DFT results

| crystal | symmetry | case | theory | remark | maximum zone-center phonon frequency (no LO-TO splitting) [cm^-1] | experiment |
|---|---|---|---|---|---|---|
| HgMg2SeTe2 | Imm2 | - | PET-MAD-S 1.6+D3(BJ) (machine-learned potential) | without LO-TO splitting | 296 | - |
| TaSiC2 | P63mc | - | SevenNet-0 (machine-learned potential) | without LO-TO splitting | 792 | - |
| CsCl-type ErCd | - | - | DFT-LDA | without LO-TO splitting | 119 | - |
| hieratite (K2SiF6) | - | (001)-plane biaxial strain: +2% | GGA-PBE | without LO-TO splitting | 702 | unstrained K2SiF6 (cubic, Fm-3m): highest zone-centre phonon 722 cm⁻¹ (powder, infrared and INS) |
| ordered Cd0.25Zn0.75O | R3m | - | GGA-PBEsol | without LO-TO splitting | 568 | - |
| Ir2PtNiSi4 | Pm | - | SevenNet-0 (machine-learned potential) | without LO-TO splitting | 367 | - |
| Cs2PbHgBr6 | P4/mmm | - | SevenNet-0 (machine-learned potential) | without LO-TO splitting | 134 | - |
| MgZn6O7 | Imm2 | - | rigid-ion Morse (force field) | without LO-TO splitting | 679 | - |
| GeS | R3m | - | PW91 | without LO-TO splitting | 203 | - |
| ordered Hf0.5Zr0.5Se2 | I-4m2 | +3% uniaxial strain parallel to [001] | GGA-PBEsol | without LO-TO splitting | 209 | - |
| ordered HfSiSe0.5S0.5 | P4mm | +1% uniaxial strain parallel to [001] | GGA-PBE | without LO-TO splitting | 350 | - |
| Pb2SSe | R-3m | +2% biaxial strain in the (11-20) plane | PET-OMAD-S (machine-learned potential) | without LO-TO splitting | 177 | - |
| LiOH | P21/m | - | PBE+D3(BJ) | without LO-TO splitting | 3706 | LiOH (P4/nmm): highest zone-centre phonon 3678 cm⁻¹ (powder, infrared absorption) |
| ordered Li2ZnSi0.5Ge0.5O4 | Pm | - | MACE-MPA-0 (machine-learned potential) | without LO-TO splitting | 834 | - |
| ordered PbZr0.5Ti0.5O3 | R3m | - | GGA-PBEsol | without LO-TO splitting | 796 | - |
| GeBr2 | - | sheet | GGA-PBE | without LO-TO splitting | 209 | - |
| rhombohedral Bi2Se3 | R-3m | at 1.5 GPa | MACE-MPA-0+D3(BJ) (machine-learned potential) | without LO-TO splitting | 198 | Bi2Se3 (R-3m) at ambient pressure: highest zone-centre phonon 173 cm⁻¹ (Raman) |
| SnO | - | sheet, -0.5% biaxial strain in its plane | GGA-PBE | doubtful: the differences between the cells may be largely numerical noise or rounding; without LO-TO splitting | 553 | - |
| Al4PAs3 | Pm | - | PET-OMAD-S (machine-learned potential) | without LO-TO splitting | 403 | - |
| InGa2Sb3 | P63mc | - | DFT-LDA | without LO-TO splitting | 216 | - |
| TaV3Si3Ge | Pm | - | PET-MAD-S 1.6 (machine-learned potential) | doubtful: it relaxed to a cell whose proportions differ from the given one's by over 8%; without LO-TO splitting | 424 | - |
| rutile TiO2 | P42/mnm | +2.4% uniaxial strain along [001], other dimensions held | GGA-PBE | without LO-TO splitting | 746 | unstrained TiO2 (rutile, P42/mnm): highest zone-centre phonon 826.6 cm⁻¹ (B2g mode, Raman scattering) |
| Ag5FBr4 | I4/mmm | - | GFN1-xTB (tight binding) | without LO-TO splitting | 251 | - |
| WTiO4 | Cmmm | - | GGA-PBE | without LO-TO splitting | 655 | - |
| MgSnN2 | P3m1 | - | GGA-PBE | without LO-TO splitting | 639 | - |
| ordered InSe0.5S0.5 | P-3m1 | - | PBE+D4 | without LO-TO splitting | 278 | - |
| TiAl | P-6m2 | - | r²SCAN | without LO-TO splitting | 353 | - |
| Rb2ZnCoCl6 | P-3m1 | - | SevenNet-l3i5 (machine-learned potential) | without LO-TO splitting | 259 | - |
| In2GaAsSb2 | P3m1 | under an applied pressure of 6 GPa | r2SCAN+rVV10 | without LO-TO splitting | 243 | - |
| CdZnS2 | P-4m2 | +2% uniaxial strain along [110] | DFT-LDA | without LO-TO splitting | 314 | - |
| TiSiO4 | F-43m | - | GGA-PBEsol | without LO-TO splitting | 1071 | - |
| TaTe2 | - | sheet, isotropic in-plane strain of +1.5% | GGA-PBE | without LO-TO splitting | 195 | - |